hexagonal TaSe2 (space group P63/mmc, no. 194) | r²SCAN+rVV10 | volume per atom: 22.4 A^3/atom [experimental value: volume = 21.58 Å³/atom (diffraction)]
orthorhombic Rb2PbO3 (space group Cmcm, no. 63), +1.6% uniaxial strain along [100] | PBE+D3 | volume per atom: 21.3 A^3/atom [experimental value: unstrained Rb2PbO3 (Cmc21): volume = 20.34 Å³/atom (diffraction)]
MgCdZn2O4 (space group Cm) | PBE+D3(BJ) | volume per atom: 13.3 A^3/atom
trigonal ordered GaSe0.625S0.375 (space group P3m1, no. 156), -1% biaxial strain in the (0001) plane | PBE+D3(BJ) | volume per atom: 23.1 A^3/atom
monoclinic Ta2W2CN3 (space group Cm, no. 8) | LDA | volume per atom: 12.2 A^3/atom
trigonal TiPtSe2Te2 (space group P-3m1, no. 164), at 3 GPa | rev-vdW-DF2 | volume per atom: 22.7 A^3/atom
B2 RuGa | r²SCAN | volume per atom: 13.5 A^3/atom [experimental value: volume = 13.64 Å³/atom (diffraction)]
orthorhombic HfWO5 (space group Amm2, no. 38) | SevenNet-0 (machine-learned potential) | volume per atom: 14.6 A^3/atom